Calculated properties

Compound	Space group	Theory	Cell volume per atom [Å³/atom]	observed
orthorhombic ZrSnTe₄	Cmc2₁	HSE06+D3	29.1	-
FeWN2	P63/mmc	DFT (r2SCAN)	9.8	-
orthorhombic Ni₆SnSb	Pmm2	DFT (r2SCAN)	12.5	-
β-GaS	P6₃/mmc	r2SCAN+rVV10	21.5	volume = 21.57 Å³/atom (diffraction)
rhombohedral Al₄C₃	-	DFT (r2SCAN)	11.4	volume = 11.42 Å³/atom (diffraction)
cubic NbRh₄In₃	Im3̄m	DFT (r2SCAN)	16.3	-
tetragonal Sc₃CoIn₂	P4/mmm	DFT (r2SCAN)	20.2	-
cubic SmTh₃N₄	Pm3̄m	DFT (r2SCAN)	17.0	-